Calculated properties

PBE+D3 run on ordered Si0.5Sn0.5 (space group R-3m) finished: calculated lowest direct bandgap = 0.455 eV
PET-MAD-S 1.6 (machine-learned potential) run on cubic caesium lead iodide finished: E_form = -1.32 eV per atom [expt.: CsPbI3 (Pnma): formation enthalpy -538.9 kJ/mol (solution calorimetry in DMSO)]
PBEsol run on GaAl6P7 (space group R3m) finished: electron effective mass = 0.33 m_0
revPBE run on Hf2 Ni1 (space group Fm-3m) finished: calculated bandgap = 0.00 eV [expt.: Hf2 Ni1 (C16, I4/mcm): band gap 0 eV (a metal, no gap)]
PET-OMat-S (machine-learned potential) run on ordered Sr0.5Ba0.5ZrO3 (space group Amm2) finished: volume = 14.9 Å³/atom
PBEsol run on Sc2 Se2 Te1, ultrathin sheet, biaxial strain ε∥ = +1.2% finished: average distance from each atom to its closest neighbor = 2.687 Å, out-of-plane distance between the outermost atoms = 6.358 Å, distance from selenium to the closest atom in its first coordination shell = 2.606 Å, first-shell Se bond distance (max.) = 2.606 Å
PBEsol run on Ag1 Co1 (space group P-6m2), spins antiparallel between neighbouring (0001) planes finished: calculated bandgap = 0.00 eV
r2SCAN run on spinel zinc indate (space group Fd-3m) finished: Poisson's ratio νH in the Hill approximation = 0.320, speed of sound (longitudinal, polycrystalline) = 6.017 km/s, polycrystalline transverse sound velocity = 3.098 km/s, θD^el = 442.6 K
PBE run on Al1 As4 Ga2 Y1 (space group Pm) (remark: doubtful: the gap is so narrow that the bands may be inverted) finished: orientationally averaged effective hole mass (harmonic average) = 0.859 m_0
PET-OMat-S (machine-learned potential) run on Co1 Cu2 Sn1 Te4 (space group C2) finished: G_VRH = 16.03 GPa, modulus of elasticity (Hill average) = 42.70 GPa, Γ-point frequency of the computational cell's topmost phonon branch = 209.2 1/cm, Poisson's ratio νH in the Hill approximation = 0.332, speed of sound (longitudinal, polycrystalline) = 3.261 km/s, polycrystalline transverse sound velocity = 1.635 km/s
PBE+D3 run on As1 H1 Li4 (space group I41/a) finished: θD^el = 349.6 K
PBE run on Bi1 Nb1 (space group I41md), (001)-plane biaxial strain: -1.6% finished: lowest Γ-point phonon frequency excluding acoustic modes (imaginary reported as negative) = 81.11 1/cm
HSE03 run on BN (boron nitride) (space group F-43m) finished: calculated bandgap = 5.53 eV [expt.: band gap 6.36 eV (zinc blende, 8 K, luminescence excitation spectroscopy)]
MS2 run on ZrGeO4 (zirconium orthogermanate) (space group I-4m2) finished: orientationally averaged effective hole mass (harmonic average) = 4.740 m_0
r2SCAN run on Hf2 S3 Se3 Sn1, ultrathin sheet, biaxial strain ε∥ = +1.5% finished: average distance from each atom to its closest neighbor = 2.604 Å, out-of-plane distance between the outermost atoms = 3.248 Å, distance from hafnium to the closest atom in its first coordination shell = 2.540 Å, first-shell Hf bond distance (max.) = 2.693 Å
PBE+U run on LiNbO3-type magnesium metasilicate finished: calculated lowest direct bandgap = 5.057 eV [expt.: MgSiO3 (enstatite, Pbca): band gap 8.8 eV (300 K, normal-incidence specular reflectance)]
SevenNet-l3i5 (machine-learned potential) run on O5 Pb3 Zr1 (space group I4/mcm), under 1.5 GPa pressure finished: volume = 16.7 Å³/atom
r2SCAN run on Na2Li2TeSe3 (space group P3m1), at 0.5 GPa finished: calculated lowest direct bandgap = 0.379 eV
PBE run on CaCN2 (calcium carbodiimide) (space group R-3m), shear strain of +3% between the [0001] and [1-100] directions finished: static dielectric constant ε0 = 8.4
PBE+D3(BJ) run on Pt3 S1 Se5 (space group R3), (0001)-plane biaxial strain: -1.5% finished: volume = 19.3 Å³/atom
r2SCAN+rVV10 run on ordered Ge1.5Si0.5C (space group P3m1), under 0.5 GPa pressure finished: volume = 15.2 Å³/atom
rSCAN run on Au2 Cu1 In1 Sn4 (space group Pmn21), under 1.5 GPa pressure finished: N(E) within ~0.4 eV of EF = 0.367 states/eV per atom
r2SCAN run on ordered Sn3Mg0.5Zn0.5O4, ultrathin sheet, biaxial strain ε∥ = +4% finished: orientationally averaged effective hole mass (harmonic average) = 3.958 m_0, energy difference ΔE with respect to the unstrained lattice = 29.72 meV atom⁻¹, mean normal membrane stress (tension positive) = 3.131 N/m
PBE run on Ga1 O10 Sb4 V1 (space group Cm) finished: distance from vanadium to the closest atom in its first coordination shell = 1.718 Å, first-shell V bond distance (max.) = 1.731 Å